Simulation summary

The (001) face of Al3Nb (I4/mmm, #139) (D022 structure, 17.1 Å slab, relaxed in the 1×1 cell, cut between atomic planes 2.14 Å apart, with Al outermost on one side and Nb and Al on the other) was studied in r2SCAN (remark: may depend on the slab's thickness), where its work function Φ (on the side cut with Al outermost) equals 4.26 eV and its work function Φ (on the side cut with Nb and Al outermost) equals 4.55 eV.
Within r2SCAN+rVV10, Sn-alloyed Ir(111), with a top-layer Sn fraction of 0.25 (remark: the program warned about an electronic state; the added element's arrangement is assumed) is found to have a work function Φ of 4.88 eV.
In experiments on NiSi (Pnma), the work function is 4.84 eV. Within r2SCAN+rVV10//rev-vdW-DF2, the (101) face of NiSi (Pnma, #62) (outer planes as cut: Si/Ni/Ni/Ni2 at depths of 0.0/0.1/0.2/1.6 Å, axes: 5.2 × 3.4 × 5.6 Å) (remark: not checked against measurements) is found to have a work function Φ of 4.65 eV.
Within r2SCAN, cleavage through a sheet of Cd on Al sites in the (111) plane of Al (Fm-3m) (3.63 Cd per nm² or 1 per 4 primitive cells of the plane, neutral cell, cut between atomic planes 2.30 Å apart, with Cd on the relaxed surface after cleaving) is found to have a work function Φ (of the face with Cd) of 3.97 eV.
Within r2SCAN, decohesion at a (111) layer of hafnium atoms substituting for copper in Cu (Fm-3m, #225) (4.52 Hf per nm² or 1 per 4 primitive cells of the plane, neutral cell, cut between atomic planes 2.06 Å apart, with Hf on the relaxed surface after cleaving) is found to have a work function Φ (of the face with Hf) of 3.50 eV.
Within r2SCAN+rVV10, Co-alloyed Rh(111), with a top-layer Co fraction of 0.25 (remark: the added element's arrangement is assumed) is found to have a work function Φ of 5.08 eV.
When Ru (hcp, P63/mmc) is measured, the work function is 4.52 eV (photoelectric). The (30-32) face of Ru (P6_3/mmc, #194) (unreconstructed, terrace ending in a close pair of planes, vicinal to (10-11), second lowest-energy edge termination in PBEsol, whose least coordinated atom is Ru with 6 neighbours) was studied in PBEsol (remark: not checked against measurements), where its work function Φ equals 4.75 eV.
The (130) face of ScSi (Cmcm, #63) (outer planes as cut: Si/Sc/Sc/Si at depths of 0.0/0.4/0.8/1.2 Å, axes: 4.0 × 9.9 × 3.7 Å) was studied in rev-vdW-DF2 (remark: not checked against measurements), where its work function Φ equals 4.17 eV.
The (111) surface of CuAl (C2/m) (outer planes as cut: Cu/Al/Al/Cu2 at depths of 0.0/0.7/0.8/1.1 Å, axes: 12.1 × 4.1 × 6.9 Å) was studied in r2SCAN+rVV10//rev-vdW-DF2 (remark: not checked against measurements), where its work function Φ equals 4.48 eV.
In the lab, NiSi2 (Fm-3m) shows a work function of 5.03 eV. The (111) face of NiSi2 (Fm-3m, #225) (outer planes as cut: Ni/Si/Si/Ni at depths of 0.0/0.8/2.4/3.1 Å) was studied in rev-vdW-DF2 (remark: not checked against measurements), where its work function Φ equals 4.43 eV.
Within RPBE, Zr-alloyed W(110), with a top-layer Zr fraction of 0.25 (remark: the added element's arrangement is assumed) is found to have a work function Φ of 4.26 eV.
In the lab, PtSi (Pnma) shows a work function of 5.4 eV (300 K). Within r2SCAN+rVV10//rev-vdW-DF2, the (001) surface of PtSi (Pnma) (outer planes as cut: Si/Si/Pt/Pt at depths of 0.0/1.0/1.7/2.3 Å, axes: 5.7 × 3.6 × 6.0 Å) (remark: not checked against measurements) is found to have a work function Φ of 5.02 eV.
TiN(111), with a full layer of NH in the places of the next N was studied in rev-vdW-DF2 (remark: an idealized termination), where its work function Φ equals 2.86 eV.
Experimentally, CoSi (P213) has a work function of 4.87 eV (polycrystal). Within rev-vdW-DF2, the (100) surface of CoSi (P213) (outer planes as cut: Co/Si/CoSi/Co at depths of 0.0/0.1/0.9/2.2 Å) (remark: not checked against measurements) is found to have a work function Φ of 4.79 eV.
In the lab, Ni2Si (Pnma) shows a work function of 4.79 eV (polycrystal). Within r2SCAN+rVV10//rev-vdW-DF2, the (102) face of Ni2Si (Pnma, #62) (outer planes as cut: Si/Si/Si/Ni at depths of 0.0/0.1/0.2/0.4 Å, axes: 5.0 × 3.7 × 7.0 Å) (remark: not checked against measurements) is found to have a work function Φ of 4.80 eV.
Within PBEsol, decohesion at a (110) layer of germanium atoms substituting for iron in Fe (Im-3m, #229) (4.55 Ge per nm² or 1 per 4 primitive cells of the plane, neutral cell, cut between atomic planes 1.97 Å apart, with Ge on the relaxed surface after cleaving) is found to have a work function Φ (of the face with Ge) of 4.70 eV.
The (301) face of Al2Cu (I4/mcm, #140) (outer planes as cut: Al/Al/Cu/Al at depths of 0.0/0.1/0.5/0.9 Å, axes: 6.0 × 6.0 × 4.9 Å) was studied in optB88-vdW//rev-vdW-DF2 (remark: not checked against measurements), where its work function Φ equals 4.27 eV.
Within RPBE, a pseudomorphic copper monolayer on molybdenum (110) (remark: the added element's arrangement is assumed) is found to have a work function Φ of 4.14 eV.
The (201) face of RhSi (Pnma, #62) (outer planes as cut: Rh/Rh/Si/Si at depths of 0.0/0.2/0.3/1.2 Å, axes: 5.6 × 3.1 × 6.4 Å) was studied in RPBE//rev-vdW-DF2 (remark: not checked against measurements), where its work function Φ equals 4.21 eV.
Within PBEsol, Pt(111) under 1.5% of biaxial compression is found to have a work function Φ of 5.82 eV.
When TaSi2 (P6422) is measured, the work function is 4.75 eV. The (10-10) face of TaSi2 (P6_422, #181) (outer planes as cut: Ta/Si2/Si/Ta2 at depths of 0.0/0.7/1.3/2.1 Å) was studied in rev-vdW-DF2 (remark: not checked against measurements), where its work function Φ equals 4.10 eV.
Within r2SCAN, the (111) face of AlRh (Pm-3m, #221) (15.5 Å slab, relaxed in the 1×1 cell, cut between atomic planes 0.86 Å apart, with Al outermost on one side and Rh on the other) is found to have a work function Φ (on the side cut with Al outermost) of 4.67 eV and a work function Φ (on the side cut with Rh outermost) of 4.62 eV.
As measured, AlNi (CsCl structure (B2), Pm-3m) has a work function of 4.81 eV ((110) face, photoemission low-energy cutoff). Within RPBE on rescaled PBEsol geometries, the (210) face of AlNi (Pm-3m, #221) (unreconstructed, vicinal to (110), second lowest-energy edge termination in PBEsol at midway chemical potentials, whose least coordinated atom is Ni with 8 neighbours, with 0.5 fewer Al atoms per period than the crystal and its terraces would have) (remark: not checked against measurements) is found to have a work function Φ of 4.40 eV.
Experimentally, Pt2Si (I4/mmm) has a work function of 5.6 eV (approximate mid-value of reported values). Within r2SCAN+rVV10//rev-vdW-DF2, the (213) face of Pt2Si (I4/mmm, #139) (outer planes as cut: Pt/Pt/Si/Pt at depths of 0.0/0.7/1.0/1.3 Å, axes: 4.0 × 4.0 × 6.0 Å) (remark: not checked against measurements) is found to have a work function Φ of 4.93 eV.
Measurements on IrSi (Pnma) find a work function of 5.08 eV (photoemission in UHV). Within rev-vdW-DF2, the (001) face of IrSi (Pnma, #62) (outer planes as cut: Ir/Si/Si/Ir at depths of 0.0/0.9/1.7/2.6 Å, axes: 5.6 × 3.3 × 6.3 Å) (remark: not checked against measurements) is found to have a work function Φ of 5.12 eV.
In experiments on CoSi2 (Fm-3m), the work function is 4.4 eV. Within rev-vdW-DF2, the (331) surface of CoSi2 (Fm-3m) (outer planes as cut: Si/Si/Co/Si at depths of 0.0/0.6/0.9/1.2 Å) (remark: not checked against measurements) is found to have a work function Φ of 5.30 eV.
As measured, ZrSi2 (Cmcm) has a work function of 3.8 eV (298 K). Within optB88-vdW//rev-vdW-DF2, the (021) surface of ZrSi2 (Cmcm) (outer planes as cut: Si/Zr/Zr/Si at depths of 0.0/0.7/0.9/1.6 Å, axes: 3.7 × 14.8 × 3.7 Å) (remark: not checked against measurements) is found to have a work function Φ of 4.11 eV.
In experiments on VSi2 (P6222), the work function is 3.2 eV (298 K). The (10-11) face of VSi2 (P6_222, #180) (outer planes as cut: VSi/Si/Si2/Si at depths of 0.0/0.5/1.1/1.7 Å) was studied in r2SCAN+rVV10//rev-vdW-DF2 (remark: not checked against measurements), where its work function Φ equals 4.36 eV.
Within RPBE, Ni(111) under 1.5% of biaxial compression is found to have a work function Φ of 4.92 eV.
The (102) surface of Rh2Si (Pnma) (outer planes as cut: Rh/Rh/Rh/Rh at depths of 0.0/0.5/0.9/1.1 Å, axes: 5.5 × 3.9 × 7.4 Å) was studied in optB88-vdW//rev-vdW-DF2 (remark: not checked against measurements), where its work function Φ equals 4.96 eV.
Within LDA on rescaled PBEsol geometries, the (3 3 -2) face of Ta (Im-3m, #229) (unreconstructed, vicinal to (110)) (remark: not checked against measurements) is found to have a work function Φ of 4.23 eV.
adsorbate-free cubic-phase TaN(100) with structural distortion was studied in r2SCAN on r2SCAN+rVV10 geometries (remark: the thin slab distorts; the surface is metastable, as it has a lower form), where its work function Φ equals 3.28 eV.